Cd4TeS3 (R3m); G0W0@r2SCAN; electrons' onset of fast impact ionisation by G0W0 7.62 eV; calculated band gap by G0W0, as the ionisation rates use it 0.94 eV; holes' onset of fast impact ionisation by G0W0 8.1 eV; lifetime of electrons 15 eV above the conduction bottom by G0W0 0.65 fs
skutterudite Sn₃Ir₂S₃ (R-3, #148); G0W0@r2SCAN; electrons' onset of fast impact ionisation by G0W0 4.01 eV; calculated band gap by G0W0, as the ionisation rates use it 1.30 eV; holes' onset of fast impact ionisation by G0W0 4.3 eV; lifetime of electrons 15 eV above the conduction bottom by G0W0 0.57 fs
HfZrSeS₅ (Pm, #6); G0W0@r2SCAN; electrons' onset of fast impact ionisation by G0W0 5.98 eV; calculated band gap by G0W0, as the ionisation rates use it 2.05 eV; holes' onset of fast impact ionisation by G0W0 4.5 eV; lifetime of electrons 15 eV above the conduction bottom by G0W0 0.59 fs
K₂Nb₃Cl₉ (C2/m, #12); G0W0@r2SCAN; electrons' onset of fast impact ionisation by G0W0 6.28 eV; calculated band gap by G0W0, as the ionisation rates use it 2.52 eV; holes' onset of fast impact ionisation by G0W0 6.0 eV; lifetime of electrons 15 eV above the conduction bottom by G0W0 0.93 fs
YScS₃ (Pnma, #62); G0W0@r2SCAN; electrons' onset of fast impact ionisation by G0W0 5.76 eV; calculated band gap by G0W0, as the ionisation rates use it 3.22 eV; holes' onset of fast impact ionisation by G0W0 11.8 eV; lifetime of electrons 15 eV above the conduction bottom by G0W0 0.48 fs
Mg₃Hg₂Se₅ (I-4m2, #119); G0W0@r2SCAN; electrons' onset of fast impact ionisation by G0W0 7.05 eV; calculated band gap by G0W0, as the ionisation rates use it 1.67 eV; holes' onset of fast impact ionisation by G0W0 3.9 eV; lifetime of electrons 15 eV above the conduction bottom by G0W0 0.64 fs
MoSb14O24 (P1); G0W0@r2SCAN; electrons' onset of fast impact ionisation by G0W0 7.35 eV; calculated band gap by G0W0, as the ionisation rates use it 5.13 eV; holes' onset of fast impact ionisation by G0W0 8.1 eV; lifetime of electrons 15 eV above the conduction bottom by G0W0 0.92 fs
HgAs₂ (P-3m1, #164); G0W0@r2SCAN; electrons' onset of fast impact ionisation by G0W0 3.96 eV; calculated band gap by G0W0, as the ionisation rates use it 0.98 eV; holes' onset of fast impact ionisation by G0W0 4.1 eV; lifetime of electrons 15 eV above the conduction bottom by G0W0 0.47 fs
elpasolite cesium silver bismuth chloride; G0W0@r2SCAN; electrons' onset of fast impact ionisation by G0W0 8.91 eV; calculated band gap by G0W0, as the ionisation rates use it 3.39 eV; holes' onset of fast impact ionisation by G0W0 10.6 eV; lifetime of electrons 15 eV above the conduction bottom by G0W0 1.46 fs; vs observed: optical gap = 2.61 eV (UV-vis absorption)
2H-tin disulfide; G0W0@r2SCAN; electrons' onset of fast impact ionisation by G0W0 4.89 eV; calculated band gap by G0W0, as the ionisation rates use it 2.59 eV; holes' onset of fast impact ionisation by G0W0 3.4 eV; lifetime of electrons 15 eV above the conduction bottom by G0W0 0.62 fs; vs observed: band gap = 2.2 eV (2H, indirect)
ScSbTe₃ (Pnma, #62); G0W0@r2SCAN; electrons' onset of fast impact ionisation by G0W0 3.4 eV; calculated band gap by G0W0, as the ionisation rates use it 1.09 eV; holes' onset of fast impact ionisation by G0W0 3.3 eV; lifetime of electrons 15 eV above the conduction bottom by G0W0 0.42 fs
zircon-type lutetium orthovanadate; G0W0@r2SCAN; electrons' onset of fast impact ionisation by G0W0 9.25 eV; calculated band gap by G0W0, as the ionisation rates use it 5.28 eV; holes' onset of fast impact ionisation by G0W0 16.8 eV; lifetime of electrons 15 eV above the conduction bottom by G0W0 1.42 fs; vs observed: band gap = 3.76 eV (optical absorption)
CdAs2O6 (P-31m); G0W0@r2SCAN; electrons' onset of fast impact ionisation by G0W0 10.66 eV; calculated band gap by G0W0, as the ionisation rates use it 4.86 eV; holes' onset of fast impact ionisation by G0W0 7.4 eV; lifetime of electrons 15 eV above the conduction bottom by G0W0 5.60 fs
zinc-blende GaP (F-43m); G0W0@r2SCAN; electrons' onset of fast impact ionisation by G0W0 5.95 eV; calculated band gap by G0W0, as the ionisation rates use it 2.41 eV; holes' onset of fast impact ionisation by G0W0 5.5 eV; lifetime of electrons 15 eV above the conduction bottom by G0W0 0.51 fs; vs observed: band gap = 2.26 eV (300 K)
Zn₄TeS₃ (P-43m, #215); G0W0@r2SCAN; electrons' onset of fast impact ionisation by G0W0 8.23 eV; calculated band gap by G0W0, as the ionisation rates use it 2.60 eV; holes' onset of fast impact ionisation by G0W0 10.8 eV; lifetime of electrons 15 eV above the conduction bottom by G0W0 0.69 fs
In₂TeSe (R3m, #160); G0W0@r2SCAN; electrons' onset of fast impact ionisation by G0W0 5.05 eV; calculated band gap by G0W0, as the ionisation rates use it 1.04 eV; holes' onset of fast impact ionisation by G0W0 4.3 eV; lifetime of electrons 15 eV above the conduction bottom by G0W0 0.51 fs
Hg3TiS2F6 (P-3m1); G0W0@r2SCAN; electrons' onset of fast impact ionisation by G0W0 7.68 eV; calculated band gap by G0W0, as the ionisation rates use it 4.75 eV; holes' onset of fast impact ionisation by G0W0 6.2 eV; lifetime of electrons 15 eV above the conduction bottom by G0W0 1.07 fs
TaSbO₄ (Pnna, #52); G0W0@r2SCAN; electrons' onset of fast impact ionisation by G0W0 7.37 eV; calculated band gap by G0W0, as the ionisation rates use it 4.69 eV; holes' onset of fast impact ionisation by G0W0 7.4 eV; lifetime of electrons 15 eV above the conduction bottom by G0W0 1.01 fs; vs observed: TaSbO4 (phase not stated): band gap = 3.7 eV (powder)
KSbP₂Se₆ (P2₁, #4); G0W0@r2SCAN; electrons' onset of fast impact ionisation by G0W0 5.39 eV; calculated band gap by G0W0, as the ionisation rates use it 2.96 eV; holes' onset of fast impact ionisation by G0W0 4.2 eV; lifetime of electrons 15 eV above the conduction bottom by G0W0 0.56 fs
Bi2Ge2Se5 (P-3m1); G0W0@r2SCAN; electrons' onset of fast impact ionisation by G0W0 3.92 eV; calculated band gap by G0W0, as the ionisation rates use it 0.83 eV; holes' onset of fast impact ionisation by G0W0 3.5 eV; lifetime of electrons 15 eV above the conduction bottom by G0W0 0.46 fs
Bi₂Ge₂O₇ (C2/m, #12); G0W0@r2SCAN; electrons' onset of fast impact ionisation by G0W0 8.39 eV; calculated band gap by G0W0, as the ionisation rates use it 3.72 eV; holes' onset of fast impact ionisation by G0W0 7.6 eV; lifetime of electrons 15 eV above the conduction bottom by G0W0 1.44 fs
rh-indium(III) oxide; G0W0@r2SCAN; electrons' onset of fast impact ionisation by G0W0 10.89 eV; calculated band gap by G0W0, as the ionisation rates use it 3.06 eV; holes' onset of fast impact ionisation by G0W0 11.2 eV; lifetime of electrons 15 eV above the conduction bottom by G0W0 2.95 fs; vs observed: optical gap = 3.7 eV (corundum (α))
ScSCl (Pmmn, #59); G0W0@r2SCAN; electrons' onset of fast impact ionisation by G0W0 6.34 eV; calculated band gap by G0W0, as the ionisation rates use it 3.77 eV; holes' onset of fast impact ionisation by G0W0 11.5 eV; lifetime of electrons 15 eV above the conduction bottom by G0W0 0.57 fs
Cd8Te7S (F-43m); G0W0@r2SCAN; electrons' onset of fast impact ionisation by G0W0 6.7 eV; calculated band gap by G0W0, as the ionisation rates use it 1.48 eV; holes' onset of fast impact ionisation by G0W0 7.7 eV; lifetime of electrons 15 eV above the conduction bottom by G0W0 0.59 fs